First-principles data

Compound, Symmetry, System, Functional, Remark, Ionization potential (IP) [eV], experimental value
zinc-blende GaAs(1 1 0) slab, "F-43m, no. 216", 6.1 Å slab, LDA, -, 5.09, "ionisation energy 5.5 eV (zinc blende, single crystal, (110) face, cleaved in UHV)"
InP, -, "(110) surface slab, thickness ≈ 10 Å, As substituted for the outermost P", PBE+D4, -, 4.74, -
zinc-blende BeS(1 1 0) slab, -, 20.7 Å slab, PBEsol, -, 6.42, -
MgO, -, "(001) surface slab, thickness ≈ 8 Å, Zn substituted for the outermost Mg", revTPSS, -, 4.90, -
ZrTiO4, C2/m, "(100) surface, 15.2 Å film", PBE+U, -, 5.57, -
ordered SnS₀.₅Se₁.₅, "Pm, no. 6", "free-standing 2D crystal, 2 layers thick", LDA, doubtful, 6.18, -
GaIn₄P₃Sb₂(11-20) slab, "R3m, no. 160", 6.4 Å slab, TPSS, -, 4.94, -
Sn₂KAsBr₂(11-20) slab, "P-6m2, no. 187", 6.3 Å slab, r2SCAN, -, 4.47, -
wurtzite InSb(10-10) slab, -, 4.0 Å slab, LDA, -, 5.05, InSb (F-43m): ionisation energy 4.8 eV (photoemission threshold)
B1 PbSe(0 0 1) slab, -, 15.4 Å slab, SCAN, -, 4.63, -
rutile HfO2, P42/mnm, "(001) surface, 8.0 Å film", HSE03, -, 6.14, -
GaS, "R-3m, no. 166", "free-standing 2D crystal, 3 layers thick", LDA, -, 5.82, GaS (P63/mmc): ionisation energy 6.5 eV (ultraviolet photoemission in ultrahigh vacuum)